First-principles data

PET-MAD-S 1.6 (machine-learned potential) predicts that LiCl in P63mc (pressurized to 1 GPa) has a mean atomic volume of 20 A^3/atom. Experiment gives LiCl (Fm-3m) at ambient pressure a volume of 17.00 Å³/atom (diffraction).

PET-OMAD-S (machine-learned potential) gives TiMoCSn in Pmm2 a mean atomic volume of 17 A^3/atom.

DFT-LDA predicts that w-BN has a mean atomic volume of 6 A^3/atom. Experimentally, BN (F-43m) has a volume of 5.91 Å³/atom (diffraction).

MACE-MPA-0 (machine-learned potential) gives InLiO in P4/mmm (+1.5% biaxial strain parallel to (001)) a mean atomic volume of 14 A^3/atom.

DFT (PBE) gives HfZrNbN3 in P3m1 (+2.4% biaxial strain parallel to (10-10)) a mean atomic volume of 12 A^3/atom.

DFT (PBE) predicts that AlInGa2Sb4 in Pm (+1.6% biaxial strain in the (001) plane) (remark: doubtful: the k-mesh, or the interpolation on it, may be too coarse) has a mean atomic volume of 32 A^3/atom.

rev-vdW-DF2 predicts that ordered SnS0.25Se0.5Te0.25 in Pm has a mean atomic volume of 28 A^3/atom.

DFT (PBE) gives ordered Ba0.5Ca0.5CuSe2 in P4/mmm a mean atomic volume of 26 A^3/atom.

DFT (PBEsol) predicts that Hf2Ta3C5 in R-3m (-2% biaxial strain parallel to (0001)) has a mean atomic volume of 11 A^3/atom.

DFT (PBE) gives ordered YTa0.5Nb0.5O4 in C2 (+1.5% biaxial strain parallel to (010)) a mean atomic volume of 13 A^3/atom.

GFN1-xTB (tight binding) predicts that ordered Si0.5Ge0.5 in P3m1 (+1% biaxial strain parallel to (0001)) has a mean atomic volume of 23 A^3/atom.

DFT (PBE) gives B2 YZn in Pm-3m a mean atomic volume of 23 A^3/atom. In experiments on it, the volume is 22.56 Å³/atom (diffraction).

SevenNet-l3i5 (machine-learned potential) gives SnWO5 in Pmn21 a mean atomic volume of 15 A^3/atom.

DFT (PBE) gives VWO5 in I4mm (pressurized to 6 GPa) a mean atomic volume of 16 A^3/atom.

DFT (PBE) gives Tb3Ni2Bi2Sb in P63/mmc a mean atomic volume of 24 A^3/atom.

PBE+D3(BJ) predicts that ordered MoSe0.25S1.75 in Cm (+0.75% biaxial strain parallel to (001)) has a mean atomic volume of 18 A^3/atom.

DFT (PBEsol) predicts that Li4Co3OF8 in Cm (+2% biaxial strain parallel to (100)) has a mean atomic volume of 10 A^3/atom.

rev-vdW-DF2 gives TaWN2 in Pmm2 (+3% biaxial strain parallel to (100)) a mean atomic volume of 11 A^3/atom.

r2SCAN+D3(BJ) predicts that ordered WS0.75SeTe0.25 in P3m1 (pressurized to 1.5 GPa) has a mean atomic volume of 19 A^3/atom.

DFT (PBEsol) predicts that ordered Sc0.5In0.5N in R-3m (+2.4% biaxial strain parallel to (0001)) has a mean atomic volume of 12 A^3/atom.

PET-OMat-S (machine-learned potential) predicts that HfV3Si8 in Amm2 (uniaxial strain ∥ [001]: +0.75%) has a mean atomic volume of 14 A^3/atom.

MACE-MPA-0 (machine-learned potential) gives La2ZnTiO6 in R-3 a mean atomic volume of 13 A^3/atom. Experimentally, La2ZnTiO6 (P21/c) has a volume of 12.33 Å³/atom (diffraction).

SevenNet-0 (machine-learned potential) gives EuTiO3 in Pm-3m (-1.2% biaxial strain parallel to (110)) a mean atomic volume of 12 A^3/atom. In the lab, unstrained EuTiO3 (Pm-3m) shows a volume of 11.91 Å³/atom (diffraction).

DFT (PBE) predicts that Zr8Al2C3N3 in P-3m1 (remark: doubtful) has a mean atomic volume of 15 A^3/atom.

PET-OMAD-S (machine-learned potential) predicts that NaYBi6 in P4/mmm (at 6 GPa) has a mean atomic volume of 26 A^3/atom.

DFT-LDA predicts that ordered Ba0.5Sr0.5NbO3 in P4/mmm has a mean atomic volume of 13 A^3/atom.

optB88-vdW gives ordered InTe0.375Se0.375S0.25 in P3m1 (uniaxial strain ∥ [1-100]: -1.2%) a mean atomic volume of 33 A^3/atom.

PBE+D3(BJ) predicts that ordered MoVS3.5Te0.5 in P3m1 (+2% biaxial strain parallel to (0001)) has a mean atomic volume of 18 A^3/atom.

vdW-DF predicts that HfTaC2 in P-4m2 has a mean atomic volume of 15 A^3/atom.

DFT-LDA gives WC-type VC (-1% biaxial strain parallel to (0001)) a mean atomic volume of 9 A^3/atom. In the lab, unstrained VC (Fm-3m) shows a volume of 9.14 Å³/atom (diffraction).

rev-vdW-DF2 predicts that NbMo3Se8 in P-6m2 has a mean atomic volume of 21 A^3/atom.

rVV10 predicts that Na2O in Pn-3m has a mean atomic volume of 21 A^3/atom. Experiment gives Na2O (Fm-3m) a volume of 14.25 Å³/atom (diffraction).